DFT results

crystal; symmetry; case; theory; calculated energy gap [eV]; measured
Pt1 S6 Se2 Sn3; P3m1; uniaxial strain ε = -2.4% along [11-20]; vdW-DF-cx; 0.2; -
O6 Ru1 Sr1 Te1; P312; uniaxial strain ε = -2.4% along [0001]; HSEsol; 1.8; -
Ti2VSi2; P4/mbm; +0.5% uniaxial strain along [110]; PBEsol; 0.0; -
lithium tin fluoride (LiSnF3); R3m; using the LiGeF3 cell parameters; PBEsol; 3.6; -
intermetallic WPd2Ag; P4/mmm; biaxial ε∥ = +1.5%, (001) plane; HSE06; 0.0; -
Pb2GeSi2; R-3m; -; HSE06; 0.0; -
intermetallic Zr4CdGa; I422; uniaxial strain ε = -1% along [110]; HSEsol+SOC; 0.0; -
W5Mo4; I4/mmm; -2% biaxial strain in the (100) plane; HISS; 0.0; -
strontium lead sulfide (SrPb5S6); C2/m; -; r²SCAN0; 2.4; -
Lu2RuP; Amm2; -; HSE06; 0.0; -
magnesium copper hafnium telluride (MgCu2HfTe4); I-42m; (001) in-plane biaxial strain of -3%, no out-of-plane cell relaxation; vdW-DF3-opt2; 0.8; -
rhombohedral BN; -; -; HSE06; 5.4; optical gap = 5.95 eV (3-layer polytype, 8 K, micro-photoluminescence)
θ-Al2O3; C2/m; biaxial ε∥ = -2%, (001) plane; CAM-B3LYP; 10.2; unstrained Al2O3 (θ, C2/m): band gap = 7.4 eV
In7P4As2Sb; R3m; -; PBEsol; 0.0; -
hcp Ti; -; [0001], [11-20] shear strain component = +5.4%; BEEF-vdW; 0.0; unstrained Ti (P63/mmc): band gap = 0 eV (a metal, no gap)
intermetallic LuNbAl4; F-43m; -; r²SCAN-L; 0.0; -